Computed values

Calculations on Cu2CoSnSe4 in I-42m (-1.2% biaxial strain in the (110) plane) with DFT-PBEsol yield a volume of 21.6 Å³/atom. Measurements on unstrained Cu2CoSnSe4 (I-42m) find a volume of 22.72 Å³/atom (diffraction).
With GLLB-SC, we obtain for spinel CdAl2O4 (uniaxially strained by +0.8% along [001]) (remark: doubtful) a reciprocal of the direction-averaged inverse hole effective mass of 0.898 m0.
Calculations on RbI in P63/mmc, No. 194 (at 1 GPa, starting from the P63/mmc structure) with DFT-PBEsol yield a calculated energy band gap of 3.85 eV. In the lab, RbI (rocksalt, Fm-3m) at ambient pressure shows a band gap of 6.1 eV.
With PET-OMat-S (machine-learned potential), we obtain for Ag2MgHgAs2S6 in P1, No. 1 an enthalpy of formation of -0.32 eV per atom.
With HSE06@PBE, we obtain for Ge2ZrSiO6 in Pmm2, No. 25 a calculated energy band gap of 2.76 eV.
Calculations on Al5P2As3 in Imm2, No. 44 (in the Ga5P2As3 lattice) with DFT-PBEsol yield a reciprocal of the direction-averaged inverse hole effective mass of 0.394 m0.
Calculations on Zr4VN5 in R-3m, No. 166 with PET-OMat-S (machine-learned potential) yield a frequency of the lowest Γ-point optical mode (negative values denote imaginary frequencies) of 103.0 cm⁻¹.
With DFT-PBEsol, we obtain for rutile RuO2 (uniaxially strained by +0.5% along [001]) a strain averaged over the two transverse directions of -0.185 %.
With GW (G0W0@PBE), we obtain for w-BN in P63mc (+3% biaxial strain in the (0001) plane, other dimensions held) a calculated direct band gap of 9.629 eV. As measured, BN (hexagonal (layered), P63/mmc) has a smallest direct gap of 6.42 eV (film, 300 K, photocurrent excitation spectroscopy).
Calculations on a sheet of Mo4S6TeSe (+3% biaxial strain in its plane) with DFT-PBEsol yield a ⟨dNN⟩ of 2.444 angstrom, a vertical distance between the top and bottom atoms of 3.419 angstrom, a minimum first-shell distance around S of 2.402 angstrom and a longest S–X distance (X = first-shell neighbor) of 2.426 angstrom.
Calculations on a 2D slab of BiSbTe2Se with DFT-PBEsol (remark: doubtful) yield an E_vac − E_CBM of 4.77 eV.
Calculations on Ga5AsSb4 in R3m, No. 160 (-1% (10-10) biaxial strain) with DFT-PBEsol yield a calculated energy band gap of 0.00 eV. Measurements on unstrained GaAs0.2Sb0.8 (alloy, F-43m) find a band gap of 0.68 eV (polycrystal, 300 K, optical).
Calculations on ReSSe in P63mc, No. 186 with optB88-vdW yield a density of electronic states g(E) within roughly 0.2 eV on either side of the Fermi level of 0.939 states/eV per atom.
With DFT (LDA), we obtain for Li2HfF6 in P-31m, No. 162 an average electron effective mass of 3.25 m0.
Calculations on ZrTiSi2 in Pmmm, No. 47 with PET-OMat-S (machine-learned potential) yield a volume of 16.5 Å³/atom.
Calculations on hexagonal Na3Sb (uniaxially strained by +3% along [1-100]) with PET-OMat-S (machine-learned potential) yield a volume of 30.4 Å³/atom. Measurements on unstrained Na3Sb (P63/mmc) find a volume of 29.48 Å³/atom (diffraction).
Calculations on NbWTe4 in P-6m2, No. 187 (uniaxially strained by -3% along [11-20]) with rev-vdW-DF2 yield a lattice parameter c of 14.04 angstrom, a mass density of 8.481 g cm⁻³, a ⟨dNN⟩ of 2.760 angstrom, a minimum first-shell distance around Nb of 2.786 angstrom, a longest Nb–X distance (X = first-shell neighbor) of 2.804 angstrom and a strain averaged over the two transverse directions of 0.945 %.
With WC, we obtain for Ag3Cu3Sn2 in Pm, No. 6 (uniaxially strained by +1.6% along [001]) a calculated energy band gap of 0.00 eV.
With WC, we obtain for Ir3Ge7-type Mo3Sb7 (at 3 GPa) a calculated energy band gap of 0.00 eV.
Calculations on WAl in Cmcm, No. 63 with DFT-PBE yield a density of electronic states g(E) within roughly 0.2 eV on either side of the Fermi level of 0.608 states/eV per atom and a mean carrier speed at the Fermi energy of 3.947 10⁵ m/s.
With EAM (force field), we obtain for Fe4Ni in Fmmm, No. 69 (-2% (001) biaxial strain) a strain energy per atom of 9.790 meV atom⁻¹ and a half-trace of the in-plane stress tensor (compression negative) of -7.016 GPa.
With DFT (r2SCAN), we obtain for GeSi4C4Sn in P3m1, No. 156 (remark: doubtful: it includes the strain energy of another functional's geometry) an enthalpy of formation of 0.26 eV per atom.
With DFT-PBEsol, we obtain for TaNbC2 in P-6m2, No. 187 a mass density of 10.90 g cm⁻³, a ⟨dNN⟩ of 2.255 angstrom, a unit-cell edge length a of 3.026 angstrom, a lattice parameter c of 17.15 angstrom and a mean distance between the carbon site and the 6 closest atoms of 2.258 angstrom.
With rigid-ion Morse (force field), we obtain for BaAl2ZrO6 in R32, No. 155 (at 12 GPa) a volume of 10.3 Å³/atom.
With PET-MAD-S 1.6 (machine-learned potential), we obtain for SnGeO4 in P21/c, No. 14 a frequency of the lowest Γ-point optical mode (negative values denote imaginary frequencies) of 68.63 cm⁻¹.
Calculations on C in Fd-3m with DFT-PBE yield an incompressibility of 434 GPa. Experimentally, it has a bulk modulus of 443 GPa (diamond).
Calculations on Re3V3Pt2 in P-6m2, No. 187 with PET-OMat-S (machine-learned potential) yield an incompressibility of 246 GPa.
Calculations on Pt3NiSi4 in Pm, No. 6 with DFT (LDA) yield a volume of 14.0 Å³/atom.
Calculations on CsHSO4 in P21/c, No. 14 (under uniaxial strain of -2.4% in the [100] direction, other dimensions fixed) with DFT-PBEsol yield a calculated direct band gap of 5.755 eV.
Calculations on TaW7N8 in Fmm2, No. 42 (in the TaNb7N8 lattice) with LAK yield a density of electronic states g(E) within roughly 0.4 eV on either side of the Fermi level of 0.485 states/eV per atom.
Calculations on CsHgSbSe3 in Cmc21 (-2% biaxial strain in the (100) plane) with PBE0@PBE yield a calculated energy band gap of 2.15 eV. In the lab, unstrained CsHgSbSe3 (orthorhombic) shows a band gap of 1.65 eV.
Calculations on body-centered cubic Ti with DFT (LDA) (remark: doubtful: it includes the strain energy of another functional's geometry) yield an E − E_fcc of 40.91 meV atom⁻¹.